Computed values

formula, space group, case, method, remark, result, measured
Mg₄ZnHgAs₄, P3m1, uniaxial [0001] strain of -3%, TPSS, -, "median photon energy of the optical transitions 2.958 eV; ΔE vs. the undeformed cell 5.681 meV/atom; σ (uniaxial, tension positive) -2.571 GPa", -
CdMg₃S₄, I-42m, -, SOGGA, -, V/N 22.9 Å³ per atom, -
HfCrNb2C4, C2/m, spins ferromagnetic, DFT (PBEsol), -, unit-cell edge length a 10.27 Å; unit-cell edge length b 3.144 Å; unit-cell parameter c 5.398 Å; density 8.973 g/cm3; average distance from each atom to its closest neighbor 2.167 Å; conventional unit cell angle β 99.66 degrees, -
WMo₂Se₆, P-6m2, -, r²SCAN+D3(BJ), -, computed minimum direct energy gap 1.378 eV, -
Y₆MoO₁₂, R-3, -, DFT (PBEsol), -, lowest optical phonon frequency at Γ (imaginary shown as negative) 108.8 cm-1; ε∞ (isotropic average) 4.917; isotropically averaged refractive index n(λ → ∞) 2.217; optical anisotropy Δn (ne − no) -0.061, -
InGa₂BN₄, P-4m2, -, N12-SX, -, computed band gap Eg 2.51 eV, -
Cd₂Mn₂SeTe₃, P3m1, -, MACE-MPA-0 (machine-learned potential), -, C44 10.29 GPa; νH 0.350; aggregate compressional wave velocity VP 3.316 km s⁻¹; shear sound speed (polycrystalline) 1.591 km s⁻¹; Debye temperature ΘD from the average sound velocity 165.6 K, -
Li₂ThBi₂, P-3m1, -, LDA+SOC, -, V/N 27.0 Å³ per atom, -
Mn2Ag5Ga, P2/m, -, MS0, -, density of states N(E) averaged over approximately EF ± 0.4 eV 0.408 states/eV per atom; largest local magnetic moment (spin contribution) 4.170 μ_B, -
Co2Cu2Al3, I4mm, -, hybrid DFT (HSE06), -, computed band gap Eg 0.00 eV, -
α-cristobalite SiO2, P41212, -, hybrid DFT (HSE06), -, computed minimum direct energy gap 7.422 eV; direction-averaged hole mass mh (harmonic mean) 1.667 m_0, "SiO2 (P42/mnm): optical gap = 8.75 eV (single crystal, 290 K, optical absorption threshold)"
N, P-1, uniaxial [010] strain of +0.75%, rev-vdW-DF2, -, computed minimum direct energy gap 6.899 eV, "N2 (Pa-3): optical gap = 8.5 eV (film, 6 K, VUV absorption)"
PdNi₄Ag, F-43m, -, SevenNet-l3i5 (machine-learned potential), -, modulus of rigidity (Hill average) 72.21 GPa; modulus of elasticity (Hill average) 193.5 GPa; C11 276.7 GPa; C12 164.0 GPa; C44 85.24 GPa; νH 0.340, -
Hf2TaVS8, P3m1, -, r²SCAN+rVV10, -, density 5.724 g/cm3; average distance from each atom to its closest neighbor 2.481 Å; unit-cell edge length a 3.489 Å; unit-cell parameter c 23.26 Å; average nearest-neighbor distance at the 6-coordinate V site 2.414 Å, -
TaIr₃Al₂, P4/mmm, pressurized to 20 GPa, HSE12s+SOC, -, V/N 13.1 Å³ per atom, -
Hf₂ZrSn₂Se₁₀, P-3m1, +1% (0001) biaxial strain, rev-vdW-DF2, -, V/N 25.9 Å³ per atom, -
Cr₃B₄, Immm, -, r²SCAN-L, -, computed band gap Eg 0.00 eV, "band gap = 0 eV (metallic, no gap)"
Nb₄Ir₄Ga₂BiSb, I-4, -, r²SCANh+SOC, -, computed minimum direct energy gap 1.140 eV, -
Mg2RhAl, P63/mmc, -, HISS, -, density of states N(E) averaged over approximately EF ± 0.2 eV 0.454 states/eV per atom, -
LiSn2Cl5, P1, +3% biaxial strain in the (001) plane, DFT (LDA), -, computed minimum direct energy gap 2.359 eV, -
AuTaF6, P42/mcm, -, SG4, -, V/N 15.4 Å³ per atom, -
Ca₂CrO₄, I4/mmm, alternating spin-up and spin-down (110) planes, DFT (r2SCAN), -, density of states N(E) averaged over approximately EF ± 0.4 eV 0.481 states/eV per atom; largest local magnetic moment (spin contribution) 1.847 μ_B, -
Cs₂MgMnAg₂S₄, C222, -, DFT (r2SCAN), -, largest local magnetic moment (spin contribution) 4.319 μ_B; median photon energy of the optical transitions 6.237 eV, -
IrGa2O6, Pnnm, -, DFT (PBEsol), -, V/N 10.8 Å³ per atom, -
TiTaCo₆, Fm-3m, -, DFT (PBEsol), -, ΔEf -0.28 eV atom⁻¹, -
CsRb₂TcO₄, I-4, -, DFT (PBEsol), doubtful: two programs disagree under PBEsol, ΔEf -1.60 eV atom⁻¹, -
Lu₅Cu₄Al, P4/mmm, -, OFR2, doubtful: it includes the strain energy of another functional's geometry, ΔEf -0.29 eV atom⁻¹, -
ScGaO₃, R-3, -, SCAN, -, computed minimum direct energy gap 4.881 eV, -
NaBiSTe, R3m, -, optPBE-vdW, -, lowest optical phonon frequency at Γ (imaginary shown as negative) 69.28 cm-1, -
KSrAs, P4/nmm, lattice parameters set to KSrSb values, AM05, -, direction-averaged hole mass mh (harmonic mean) 1.131 m_0, -
Co₅AlSi₄, P4/mmm, -, PET-OMat-S (machine-learned potential), -, V/N 11.0 Å³ per atom, -
LiCuZnHfS4, P222, -, TPSS, -, computed minimum direct energy gap 1.486 eV, -